Simulation summary

According to HSE06 hybrid DFT, LaScO₂Se in Cmcm has a calculated direct band gap of 3.224 eV.

According to DFT (PBEsol), CaMgPH in R-3m (+2% biaxial strain in the (0001) plane, other dimensions held) has a calculated direct band gap of 2.197 eV.

According to HSE06 hybrid DFT, MgZnBiSbN₄ in Pc (under biaxial strain of +1% in the (001) plane) has a calculated direct band gap of 2.304 eV and a median energy of optical excitations of 5.471 eV.

At the CAM-B3LYP level, Na₂H₁₁PO₈ in Pmn2₁ (uniaxial strain ε = +3% along [100]) shows a calculated direct band gap of 10.30 eV.

At the N12-SX level, BN in Fmm2 (+1.5% shear strain between [100] and [010]) (remark: doubtful: the k-points may have missed a band edge, or a crossing of bands) shows a calculated direct band gap of 6.006 eV. In experiments on BN (hexagonal (layered), P63/mmc), the smallest direct gap is 6.42 eV (film, 300 K, photocurrent excitation spectroscopy).

At the HSE06 hybrid DFT level, cubic NaTaO3 in Pm-3m shows a calculated direct band gap of 4.542 eV. Measurements on NaTaO3 (perovskite, Pnma) find a band gap of 4.0 eV (powder, solid-state synthesis at 850 °C).

At the PBEsol+D3 level, Sr2PbO4-type Cd₂SnO₄ shows a calculated direct band gap of 0.471 eV.

At the HSEsol level, WO₃ in Pbcn (under biaxial strain of -2% in the (001) plane) shows a calculated direct band gap of 2.671 eV. In the lab, unstrained WO3 (P21/c) shows a smallest direct gap of 3.5 eV (direct optical gap, photoelectrochemical).

According to MN12-SX, Na₂PdBr₆ in R3̄ has a calculated direct band gap of 2.068 eV.

According to rSCAN, a two-dimensional (2D) nanosheet of ZrS₂ has a calculated direct band gap of 2.017 eV.

According to HSE03, Sr2HfPtO6 in C2/m has a calculated direct band gap of 3.307 eV.

At the HSE06@PBE level, cubic HfO₂ shows a calculated direct band gap of 5.600 eV. When HfO2 (monoclinic, P21/c) is measured, the smallest direct gap is 5.61 eV (powder, 300 K, diffuse reflectance).